First-principles data

Zn3TeS2 in Cc, S on Zn's site, site 4a at 0.04 0.4 0.03, in the growth that favours it most by r2SCAN with HSE06 band edges → formation energy at the VBM for charge state +2 2.74 eV, formation energy at the VBM for charge state +1 2.67 eV, formation energy at the VBM for charge state 0 3.21 eV, formation energy at the VBM for charge state -1 4.44 eV, formation energy at the VBM for charge state -2 6.10 eV
wurtzite gallium mononitride, interstitial tungsten (W_i) diffusion, charge state +3, unpaired electrons: 1 by DFT-r2SCAN (remark: this method missed its lab check) → diffusion barrier in the (0 0 1) plane 1.35 eV
CaAlSiO4F in C2/c, La on Ca's site, in the growth that favours it most by r2SCAN with HSE06 band edges (remark: further charges may be stable) → formation energy (E_F = E_g/2) -0.08 eV
YAG (yttrium aluminium garnet) in Ia-3d, #230, titanium on the aluminum site (TiAl), site 16a at 0 0 0 by DFT-HSE06 → ZPL position for hole capture by a center of charge 0 4.10 eV, relaxation energy E_rel (hole capture, initial charge 0) 1.17 eV, average phonon energy for hole capture in charge state 0 80 meV, lower limit on the Huang–Rhys factor for hole capture by a center of charge 0 14.6, classical activation energy for non-radiative capture of a hole by the defect with charge 0 1.84 eV, peak photon energy emitted if hole capture by the 0 charge state is radiative 2.93 eV
TaBa3NaO6 in R-3c, #167, magnesium on the sodium site (MgNa), in the growth that favours it most by r2SCAN with HSE06 band edges (remark: further charges may be stable) → formation energy (E_F = E_g/2) -0.68 eV
AlAs, Ar migration by the interstitial mechanism, zinc-blende, charge 0 by DFT-HSE06 → E_m (3D) 1.17 eV
Al4P6S18 in C2, #5, oxygen on the sulfur site (OS), site 4c at 0.08 0.02 0.76, in the growth that favours it most by r2SCAN+rVV10 with HSE06 band edges (remark: further charges may be stable) → formation energy (E_F = E_g/2) 0.68 eV
Al2MgSiN4 in I-42m, #121, silicon vacancy (VSi) by DFT-HSE06 (remark: further charges may be stable) → (4-/3-) level relative to the valence band maximum 4.47 eV, (4-/3-) level's depth below the conduction band minimum 0.01 eV
Al2CS in P-4m2, #115, sulfur vacancy (VS) by DFT-HSE06 (remark: further charges may be stable) → (1+/2+) level relative to the valence band maximum 0.83 eV, (1+/2+) level's depth below the conduction band minimum 0.35 eV
CuBS2 in I-42d, interstitial S, in the growth that favours it most by r2SCAN with HSE06 band edges → formation energy at the VBM for charge state +1 4.05 eV, formation energy at the VBM for charge state 0 3.98 eV, formation energy at the VBM for charge state -1 6.80 eV, formation energy at the VBM for charge state -2 9.56 eV
RuCa3O6 in R-3, #148, (11-20) surface, outermost layer half a layer of O, subsurface 2 Ca, 2 O and Ca by DFT-r2SCAN → work function φ 4.23 eV
SnTiBa2O6 in Fm-3m, #225, oxygen vacancy (VO) by r2SCAN with HSE06 band edges (remark: further charges may be stable) → ZPL position for hole capture by a center of charge 0 2.55 eV, relaxation energy E_rel (hole capture, initial charge 0) 1.08 eV, average phonon energy for hole capture in charge state 0 59 meV, lower limit on the Huang–Rhys factor for hole capture by a center of charge 0 18.4, classical activation energy for non-radiative capture of a hole by the defect with charge 0 0.50 eV, peak photon energy emitted if hole capture by the 0 charge state is radiative 1.47 eV
HoSmS2Br2 in Pmm2, #25 by r2SCAN+rVV10 → minimum interatomic separation between neighbouring layers 3.83 Å
Mg5TeSe4 in I-4m2, #119, (001) surface, outermost layer half a layer of Mg, subsurface Se, Mg, Se, Mg, Se, Mg and Se and, on the other side, outermost layer half a layer of Mg, subsurface Te by r2SCAN+rVV10 → average surface formation energy 0.84 J/m², energy of filled surface states above the top of the valence band 0.20 eV, azimuthally averaged mean surface stress (tensile > 0) -0.4 N/m
Ni4Hf3Sb4 in I-42m, #121, (001) surface, outermost layer half a layer of Ni, subsurface Sb, from the bulk band edges by DFT-r2SCAN → VBM depth below vacuum 4.34 eV
Gd0.5Sc0.5AlO3 in Pnma, random alloy by DFT-r2SCAN → energy of mixing 32.6 meV/atom, interaction parameter Ω 0.651 eV per shared site, net spin magnetic moment per atom 0.00 Bohr magnetons per atom, ρ 5.91 g/cm3, (V − V_Vegard)/V_Vegard 0.8 %
KNaS in Pnma, P on S's site by r2SCAN with HSE06 band edges → ZPL position for hole capture by a center of charge -1 2.09 eV, relaxation energy E_rel (hole capture, initial charge -1) 0.57 eV, average phonon energy for hole capture in charge state -1 27 meV, lower limit on the Huang–Rhys factor for hole capture by a center of charge -1 21.4, classical activation energy for non-radiative capture of a hole by the defect with charge -1 1.01 eV, peak photon energy emitted if hole capture by the -1 charge state is radiative 1.52 eV
Zr2CoS4 in Cm, #8, (100) surface, outermost layer Co, subsurface Co and 4 S, from the bulk band edges by DFT-HSE06 → VBM depth below vacuum 4.39 eV
CuGa3As2Se2 in P-4m2, Ga on Cu's site, in the growth that favours it most by r2SCAN with HSE06 band edges (remark: further charges may be stable) → formation energy (E_F = E_g/2) 0.75 eV
Mg4Te3S in Pmn21, (110) surface, ending in Te over Mg and Te, from the bulk band edges by DFT-HSE06 → VBM depth below vacuum 6.52 eV
AgTaF6 in P42/mcm, (001) surface, ending in half a plane of Ag over 2 F, from the bulk band edges by DFT-r2SCAN → VBM depth below vacuum 7.39 eV
SnHf3O8 in P2, #3, native hafnium interstitial (Hf_i) by r2SCAN with HSE06 band edges (remark: further charges may be stable) → ZPL position for hole capture by a center of charge +2 2.75 eV, relaxation energy E_rel (hole capture, initial charge +2) 1.09 eV, average phonon energy for hole capture in charge state +2 65 meV, lower limit on the Huang–Rhys factor for hole capture by a center of charge +2 16.8, classical activation energy for non-radiative capture of a hole by the defect with charge +2 0.63 eV, peak photon energy emitted if hole capture by the +2 charge state is radiative 1.66 eV
Al5Ba3 in P63/mmc, #194, (10-11) surface, outermost layer Ba, subsurface Al by DFT-r2SCAN → work function φ 2.48 eV
SnNi2Y2 in Immm, #71, (001) surface, outermost layer Y, subsurface Ni2Sn by DFT-r2SCAN → surface energy γ 1.25 J/m²
CuGePS in R3m by DFT-r2SCAN → cell volume per atom 18.7 A^3/atom
scandium monosulphide in P63/mmc, #194 by DFT-r2SCAN → cell volume per atom 17.8 A^3/atom [observed: ScS (Fm-3m): volume 17.23 Å³/atom (diffraction)]
Cu2B2SeS3 in C2, #5, fluorine on the selenium site (FSe) by DFT-HSE06 → (0/1+) level relative to the valence band maximum 1.52 eV, (0/1+) level's depth below the conduction band minimum 1.05 eV, (1-/0) level relative to the valence band maximum 1.85 eV, (1-/0) level's depth below the conduction band minimum 0.72 eV, (2-/1-) level relative to the valence band maximum 2.56 eV, (2-/1-) level's depth below the conduction band minimum 0.01 eV
Ti3Ba4O10 in I4/mmm, #139, (100) surface, outermost layer Ti3Ba4O10, subsurface Ti3Ba4O10 by DFT-r2SCAN → energy of filled surface states above the top of the valence band 1.06 eV, average surface stress (f_xx + f_yy)/2 (positive in tension) 2.0 N/m
ZnSr2O3 in Pnma, #62, (101) surface, outermost layer Zn, subsurface O, from the bulk band edges by DFT-HSE06 → conduction band minimum below the vacuum level 1.40 eV
tetragonal double perovskite GaSr2SbO6, neutral gallium vacancy (VGa), Ga-rich by DFT-r2SCAN → defect formation energy 9.56 eV
CdMgGe2P4 in I-4, #82, (101) surface, outermost layer half a layer of P, subsurface Mg, from the bulk band edges by DFT-HSE06 → VBM depth below vacuum 5.17 eV
BeCd3Se4 in P-43m, #215, hydrogen interstitial (H_i) by r2SCAN+rVV10 with HSE06 band edges → (1-/1+) level relative to the valence band maximum 1.48 eV, (1-/1+) level's depth below the conduction band minimum 0.64 eV